First-principles data

Compound; Symmetry; Case; Functional; Remark; Enthalpy of formation [eV/atom]; experiment
Ga₂AsSb; Pmn2₁; -; PET-OMat-S (machine-learned potential); -; -0.22; -
B₂PSb; P3m1; -; RPBE; -; 0.15; -
Ba2SrSn3O9; Cmmm; -; PBE; doubtful: it includes the strain energy of another functional's geometry; -2.05; -
BeGeAs2; R3m; -; PBEsol; -; -0.07; -
In₃Sn₂; C2/m; -; PBE; -; 0.03; -
Ga₇As₃Sb₄; Cm; -; PBEsol; -; -0.18; -
CoPt; Pm3̄m; -; PBE; -; 0.09; CoPt (P4/mmm): formation enthalpy -25 kJ/mol, or -0.13 eV/atom (thermochemical compilation)
V₃Fe₃Co₂; P4̄m2; -; PET-OMat-S (machine-learned potential); -; -0.08; -
La₂FeGa₈; P4/mmm; -; PBE; -; -0.40; -
cubic rubidium magnesium fluoride; -; -; WC; -; -3.26; -
ScPb₂BiO₆; Amm2; -; vdW-DF; -; -1.67; -
AgKTa₂S₆; Cmmm; -; optB88-vdW; -; -1.05; -
CrMnB₄; Pmmm; -; r2SCAN; "not the ground state; doubtful: it includes the strain energy of another functional's geometry"; -0.27; -
Si₃C; P3m1; -; PET-OMat-S (machine-learned potential); -; 0.27; -
InN; F-43m; -; LDA; -; -0.32; InN (wurtzite, P63mc): formation enthalpy -21 kJ/mol (298 K)
AgCoMnO4; Pnma; -; PBE+U; -; -1.10; -
Te₄Se₅; P1; P1 configuration, 44% heteroatomic pairs; PBEsol; -; 0.01; -
tetragonal strontium hafnate; I4/mcm; -; PBE; -; -3.38; SrHfO3 (monoclinic): formation enthalpy -1827 kJ/mol
CrFeTe₂; P3̄m1; -; PBEsol; -; 0.00; -
NaAgClBr; R3m; -; PBEsol; -; -1.07; -
PbSi₇; Pm; -; WC; doubtful: it includes the strain energy of another functional's geometry; 0.18; -
InAl₄Sb₅; Cm; -; SCAN; doubtful: it includes the strain energy of another functional's geometry; -0.20; -
WSiC2; P3m1; -; SevenNet-0 (machine-learned potential); -; 0.09; -
In₂GaAs₃; I4̄m2; -; PET-MAD-S 1.6 (machine-learned potential); -; -0.38; -
MgCd₃Zn₂S₆; P3m1; -; PET-MAD-S 1.6 (machine-learned potential); -; -1.01; -
SnGe4S5; I4/mmm; -; PBE; -; -0.23; -
AsSb₃STe₅; R3m; -; LAK; doubtful: it includes the strain energy of another functional's geometry; 0.05; -
SnGeO₄; I4̄m2; -; MACE-MPA-0 (machine-learned potential); -; -1.71; -
VGe₂Sb; R3m; -; r2SCAN; -; 0.24; -
Al4BiAs2Sb; R3m; -; r2SCAN+D4; -; -0.30; -
Au3Zn; R-3m; -; MS2; doubtful: it includes the strain energy of another functional's geometry; -0.09; -
AuSn₈Sb; C222; -; r2SCAN+rVV10; doubtful: it includes the strain energy of another functional's geometry; 0.09; -